First-principles data

formula & symmetry & case & measured & functional & remark & result \\
\hline
tetragonal lanthanum tantalate (LaTaO4) & I-4m2 & uniaxial strain ∥ [110]: +0.5% & - & DFT (PBEsol) & - & strain averaged over the two transverse directions -0.208 % \\
orthorhombic ScPb2SbO6 & Imm2 & - & - & AM05 & - & electron effective mass m* 0.37 m₀ \\
hexagonal ScIn2GaO6 (scandium indium gallium oxide) & P-6m2 & - & - & DFT (r2SCAN) & without LO-TO splitting & highest-frequency Γ mode without LO–TO splitting 669 cm^-1 \\
trigonal zinc silicon nitride (ZnSiN2) & P3m1 & - & - & B3LYP & - & calculated bandgap energy 2.50 eV \\
NaIO2F2 & Cmcm & +2.4% biaxial strain in the (010) plane & - & DFT (PBEsol) & - & static dielectric constant ε0 9.1 \\
HfMo2N3 & P-3m1 & on the lattice of HfTa2N3 & - & SCAN & - & density of states within about 0.2 eV of the Fermi energy 0.547 states/eV per atom \\
tetragonal Pb2Zn3P2O2 & I4/mmm & uniaxial strain ∥ [100]: -1.2% & - & PET-OMat-S+D3(BJ) (machine-learned potential) & - & average volume per atom 16.5 Å^3/atom \\
hexagonal K3ClBr2 & P-6m2 & lattice fixed to that of Tl3ClBr2 & - & DFT (PBEsol) & - & softest optical mode frequency at q = 0 (negative if unstable) 47.16 cm^-1 \\
rhombohedral In4Se3S & R3m & under an applied pressure of 2 GPa & - & PBE+D3(BJ) & - & average volume per atom 27.0 Å^3/atom \\
hcp titanium & - & - & Debye temperature = 425 K (calorimetric, low-temperature specific heat) & DFT (PBEsol) & - & ΘD (elastic) 401.8 K \\
rhombohedral BiAlO3 (bismuth aluminum oxide) & R3m & uniaxial strain ∥ [11-20]: +1.5% & - & AM05 & - & electron effective mass m* 0.31 m₀ \\
hexagonal La2Ni2I (lanthanum nickel iodide) & P-6m2 & biaxially strained by -2.25% in the (11-20) plane & - & MACE-MPA-0 (machine-learned potential) & - & strain energy 4.233 meV atom⁻¹; mean in-plane stress σ∥ (positive = tensile) -1.136 GPa \\
rhombohedral BaSc2SnO6 (barium scandium tin oxide) & R32 & under an applied pressure of 8 GPa & - & DFT (PBEsol) & - & average volume per atom 12.5 Å^3/atom \\
cubic Mg-Lu-Ga compound MgLu2Ga & Fm-3m & - & - & DFT (PBEsol) & - & bulk elastic modulus 62 GPa \\
trigonal InGaN2 (indium gallium nitride) & P3m1 & biaxially strained by -1.5% in the (0001) plane & - & PET-OMAD-S (machine-learned potential) & - & softest optical mode frequency at q = 0 (negative if unstable) 97.87 cm^-1 \\
orthorhombic lanthanum lutetium oxide (LaLuO3) & Pnma & uniaxial strain ∥ [001]: +1% & - & DFT (PBEsol) & - & distance from lutetium to the furthest atom in its first coordination sphere 2.220 angstrom \\
trigonal SiSSe & P3m1 & - & - & r2SCAN+D3(BJ) & - & average volume per atom 19.7 Å^3/atom \\
tetragonal Cs2CuPBr6 & P4/mmm & - & - & DFT (PBEsol) & - & heat of formation -1.04 eV/atom \\
thortveitite-type indium disilicate & - & biaxially strained by +2.25% in the (100) plane & - & AM05 & - & electron effective mass m* 0.34 m₀ \\
rhombohedral Ag-Cu-Co-Sn compound Ag3Cu2CoSn2 & R3m & - & - & DFT (PBE) & - & density of states within about 0.2 eV of the Fermi energy 0.552 states/eV per atom; spin polarization near the Fermi level -51.78 %; largest on-site spin moment 1.463 Bohr magnetons \\
rock salt silver fluoride & Fm-3m & uniaxial strain ∥ [001]: +1.2% & unstrained AgF (rocksalt, Fm-3m): band gap = 2.8 eV (indirect) & revPBE & - & calculated bandgap energy 0.00 eV \\
tetragonal Ti-Co-Cu compound Ti2CoCu & P4/mmm & - & - & DFT (PBEsol) & without LO-TO splitting & highest-frequency Γ mode without LO–TO splitting 308 cm^-1 \\
Ta2Nb3CN4 & P3m1 & - & - & MACE-MPA-0 (machine-learned potential) & - & heat of formation -0.89 eV/atom \\
hexagonal La-Ga compound LaGa2 & P6/mmm & - & - & MACE-MPA-0 (machine-learned potential) & without LO-TO splitting & highest-frequency Γ mode without LO–TO splitting 223 cm^-1 \\
monoclinic LaYNb2O8 (lanthanum yttrium niobium oxide) & C2 & biaxially strained by +4.5% in the (010) plane & - & DFT (PBEsol) & - & a-axis length 7.433 angstrom; unit cell dimension b 10.80 angstrom; cell length c 5.337 angstrom; crystallographic density Dx 5.532 g/cm³; ⟨dNN⟩ 1.975 angstrom; shortest O–X distance (X in the first shell) 1.856 angstrom \\
orthorhombic CsAuSe (cesium gold selenide) & Cmcm & uniaxial strain ∥ [100]: +1.2% & - & PBE+SOC & - & calculated minimum direct band gap 1.804 eV \\
NaLi3C2O6 & C2/m & - & - & DFT (PBE) & doubtful & harmonic mean of the directional hole effective masses 2.715 m₀ \\
SnSi7 & P-43m & - & - & GFN1-xTB (tight binding) & - & bulk elastic modulus 85 GPa \\
ZnAl2O4 spinel & Fd-3m & - & highest zone-centre phonon = 758 cm⁻¹ (single crystal, Raman) & MACE-MPA-0 (machine-learned potential) & without LO-TO splitting & highest-frequency Γ mode without LO–TO splitting 721 cm^-1 \\
ZrSi4N5 & R-3m & - & - & MACE-MPA-0 (machine-learned potential) & - & heat of formation -0.42 eV/atom \\
hexagonal Sc-Ta-Mn compound ScTaMn4 & P-6m2 & - & - & PET-OMat-S (machine-learned potential) & - & elastic stiffness constant C44 45.06 GPa \\
orthorhombic Nb-W-Mo compound Nb2WMo3 & Cmm2 & - & - & DFT (LDA) & - & density of states within about 0.2 eV of the Fermi energy 0.548 states/eV per atom \\